gadolinium scandium oxide (GdScO3) in Pnma by PBE+D3 -> mean atomic volume 12 A^3/atom; vs measured: volume 12.47 Å³/atom (diffraction)
Ba2CuTeO6 in C2/m by B3LYP (remark: it relaxed far from the starting structure) -> computed minimum direct energy gap 3.53 eV
Tl2TeI6 in P21/c, at the r2SCAN+rVV10 geometry by G0W0@r²SCAN -> computed band-gap energy 2.4 eV; vs measured: optical gap 1.47 eV (optical)
niobium(V) iodide (NbI5) in P-1 by r²SCANh -> computed minimum direct energy gap 1.66 eV
rock-salt europium monotelluride in Fm-3m by LDA -> mean atomic volume 31 A^3/atom; vs measured: volume 35.68 Å³/atom (diffraction)
C14 Laves phase NbFe2 by PBE -> local spin moment on Nb 0.12 μ_B
half-Heusler HfPtSn by MS2 -> mean atomic volume 21 A^3/atom; vs measured: volume 20.94 Å³/atom (diffraction)
LiBa4Ga5Se12 in P-421c by PBEsol -> enthalpy of formation -1.2 eV/atom
chalcopyrite zinc germanium diarsenide by r²SCAN0 -> mean atomic volume 22 A^3/atom; vs measured: volume 22.40 Å³/atom (diffraction)
delta-aluminium oxide hydroxide in Pmn21 by B3LYP, Reuss's bound, as under hydrostatic pressure -> bulk modulus B 130 GPa; vs measured: bulk modulus 162.9 GPa (single crystal, Brillouin scattering)
chiolite Na5Al3F14 by MS2 -> unit-cell parameter a 6.974 Å, cell length c 10.379 Å; vs measured: a = 7.01, c = 10.41 Å (chiolite)
cubic trihafnium tetranitride in I-43d by r²SCAN+D4 -> unit-cell parameter a 6.692 Å; vs measured: a = 6.701 Å (powder X-ray diffraction)
γ-trisilicon tetranitride in Fd-3m by optB88-vdW -> computed minimum direct energy gap 3.48 eV; vs measured: band gap 5.05 eV (γ, spinel)
cubic perovskite rubidium cobalt trifluoride by vdW-DF-cx -> computed minimum direct energy gap 0.53 eV
potassium metaborate (KBO2) in R-3c by HSEsol -> enthalpy of formation -2.4 eV/atom; vs measured: formation enthalpy -981.6 kJ/mol (298.15 K)
β-LiAl in Fd-3m by RPBE -> unit-cell parameter a 6.414 Å; vs measured: a = 6.38 Å (δ (B32))